Computed values

Q: What does PBE0@PBE give for an ordered Cd₀.₅Hg₀.₅S(112̄0) slab [R3m] (thickness t = 4.2 Å)?
A: The calculated band gap is 3.2 eV.

Q: What does DFT (PBE) give for a (100)-oriented film of thallium lead tin telluride Tl₂PbSnTe₄ (~7 Å slab cut parallel to {0001} of the hexagonal parent structure, with Cs occupying the outermost Tl sites)?
A: The workfunction is 1.5 eV.

Q: What does optB88-vdW give for Bi2Sc2S3Te3 [Cm]?
A: The average electron effective mass is 0.43 m_e.

Task: estimate the r2SCAN meta-GGA result for the zirconium tantalum niobium nitride Zr₂TaNbN₄ [Pmm2].
Answer: formation energy -1.6 eV per atom

Task: estimate the MACE-MPA-0 (machine-learned potential) result for Na(K) in KCaCO₃F [P6̄m2] (sublattice concentration 1/4).
Answer: energy of substitution 0.4 eV

Task: estimate the DFT (PBEsol) result for intermetallic W₃Ag [Pm3̄m].
Answer: formation energy 0.5 eV per atom

Q: What does PBEsol+D3(BJ) give for a two-dimensional structure of ordered Mg₀.₅Cd₀.₅Cl₂ [C2/m] (1L)?
A: The calculated E_g^dir is 4.112 eV.

Q: What does r2SCAN meta-GGA give for Si5C3Ge2 [C2] (remark: doubtful: it includes the strain energy of another functional's geometry)?
A: The formation energy is 0.1 eV per atom.

Task: estimate the DFT (PBEsol) result for a TaGeSi(0001) slab [P3₂12] (thickness t = 6.6 Å).
Answer: density of states N(E) averaged over approximately E_F ± 0.2 eV 0.747 states/eV per atom

Q: What does HSE03 give for a titanium dioxide-II(100) slab (thickness t = 9.2 Å)?
A: The VBM depth below vacuum is 8.7 eV.
Experimentally, TiO2 (anatase, I41/amd) has an ionisation energy of 7.3 eV (valence band maximum relative to vacuum).

Q: What does DFT-LDA give for ilmenite-type MgGeO3 [R-3]?
A: The lattice parameter a is 4.922 Å, the c lattice constant is 13.62 Å, the density is 5.054 g/cm³, the mean nearest-neighbour (NN) spacing is 1.891 Å and the closest atom–atom distance is 1.864 Å.
In experiments on it, a = 4.938, c = 13.743 Å (diffraction) and the density is 4.97 g/cm³ (ilmenite).

Q: What does PBE+D3(BJ) give for ordered Hf₀.₅Zr₀.₅S₂ [P2/m] (remark: doubtful)?
A: The average electron effective mass is 0.55 m_e.

Task: estimate the r2SCAN+rVV10 result for a lithium thiophosphate(100) slab [I4̄2m] (thickness t = 5.5 Å).
Answer: electron affinity 2.9 eV

Q: What does DFT (PBEsol) give for Sn(Hf) (next to 6 N) in Hf₄CN₃ [Pm3̄m] (sublattice concentration 1/16)?
A: The energy of substitution is 6.5 eV.

Q: What does PET-OMat-S (machine-learned potential) give for Mn₄S₅O₃ [Pm] (remark: not the ground state)?
A: The mean atomic volume is 16 Å³ per atom.

Task: estimate the r2SCAN+rVV10 result for Hf3SnSe2S6 [C2/m].
Answer: mean atomic volume 24 Å³ per atom

Q: What does DFT (PBE) give for a wurtzite aluminum arsenide(112̄0) slab (thickness t = 12.1 Å)?
A: The mean nearest-neighbour (NN) spacing is 2.455 Å, the distance between the top and bottom atomic planes of the slab is 10.53 Å and the closest atom–atom distance is 2.421 Å.

Task: estimate the WC result for a two-dimensional structure of Pt₃S₂Se₄ (remark: doubtful: it includes the strain energy of another functional's geometry).
Answer: formation energy -0.4 eV per atom

Q: What does r2SCAN+D3(BJ)-ATM give for As(S) (site 4 of 9) in Hf₃Zr₂S₉Se [Cm] (sublattice concentration 1/18) (remark: doubtful: it includes the strain energy of another functional's geometry)?
A: The energy of substitution is 2.9 eV.

Task: estimate the rev-vdW-DF2 result for a two-dimensional structure of WSSe [C2/m] (1L).
Answer: formation energy -0.7 eV per atom

Task: estimate the r2SCAN meta-GGA result for a half-Heusler yttrium platinum antimonide(110) slab (thickness t = 9.2 Å).
Answer: mean nearest-neighbour (NN) spacing 2.756 Å, distance between the top and bottom atomic planes of the slab 7.238 Å and closest atom–atom distance 2.684 Å

Q: What does HSE06@PBE give for a two-dimensional structure of antimony selenide [Pnma] (1L)?
A: The calculated band gap is 1.4 eV.
Measurements on bulk Sb2Se3 (orthorhombic, Pnma) find a band gap of 1.2 eV.

Q: What does SevenNet-0 (machine-learned potential) give for a Pb₂CdS₂Se(101̄0) slab [P3̄m1] (thickness t = 3.6 Å)?
A: The surface energy per unit area is 0.3 J m-2.

Task: estimate the DFT (PBE) result for an intermetallic CoAuTl₂Al₂(112̄0) slab [R3̄m] (thickness t = 4.2 Å).
Answer: surface energy per unit area 0.8 J m-2